First-principles data

| Compound | Space group | observed | Functional | Result |
|---|---|---|---|---|
| I3Si | Pnma | I3Si (R-3): volume = 40.90 Å³/atom (173 K, diffraction) | HSE06+D3 | volume 39 Å^3/atom |
| KTe2Y | R-3m | - | r2SCAN+rVV10 | mass density 4.55 g cm⁻³; decomposition energy ΔEd (compound minus competing phases) -161 meV/atom; atomisation energy per atom 4.23 eV/atom |